Computed values

crystal & symmetry & case & method & formation energy per atom [eV per atom] & measured \\
\hline
Ni3SeS & R3 & - & DFT-PBE & -0.3 & - \\
hydronium alunite (Al3H9S2O15) & R3m & - & r²SCAN+rVV10 & -1.8 & - \\
EuWO4Cl & P-1 & - & DFT (r2SCAN) & -2.6 & - \\
InN & P6_3/mmc & - & DFT (r2SCAN) & 0.3 & InN (P63mc): formation enthalpy -4.8 kcal/mol (298 K) \\
LiPb2O2Br & Cm & - & r²SCAN+rVV10 & -1.4 & - \\
Sc3HgN & Pm-3m & - & DFT (r2SCAN) & -1.2 & - \\
CaCdHf2O6 & Pmn21 & - & r²SCANh & -3.2 & - \\
Rb3PSe4 & I-43m & - & r²SCAN+rVV10 & -1.0 & - \\
Au3Ga & P6_3/mmc & - & DFT (r2SCAN) & 0.0 & - \\
NiTiSiO5 & Cc & - & r²SCAN+U & -2.7 & - \\
Li4(HF2)F3 & P-6m2 & - & DFT-PBE & -2.7 & - \\
PbSnF4 & P3_121 & - & DFT-PBE & -2.3 & - \\
RbBi2IF6 & Cmmm & - & r²SCAN+rVV10 & -2.5 & - \\
IrVO4 & Cc & - & DFT (r2SCAN) & -1.8 & - \\
W4O11Cl2 & P3m1 & - & DFT (r2SCAN) & -2.1 & - \\
TlHgSeS & C2 & - & r²SCAN+rVV10 & -0.3 & - \\
Mg3Si2S7 & P1 & - & HSEsol & -1.1 & - \\
Ta5WTe4 & C2/m & spin-restricted & r²SCAN+rVV10 & -0.3 & - \\
Bi & C2/m & - & r²SCAN+rVV10 & 0.1 & - \\
NaFeF3 & R-3 & - & DFT (r2SCAN) & -2.6 & - \\
NaSbBr6 & R-3 & - & r²SCAN+rVV10 & -0.8 & - \\
Li4Ni5O10 & C2/m & - & r²SCAN+U & -1.4 & - \\
HgO & P4122 & - & r²SCAN+D4 & -0.3 & HgO (yellow, Pnma): formation enthalpy -90.21 kJ/mol (298 K) \\
MgSb2O6 & P-31m & - & hybrid DFT (HSE06) & -1.7 & MgSb2O6 (P42/mnm): formation enthalpy -1733 kJ/mol (at 298 K, from the Gibbs energy and entropy) \\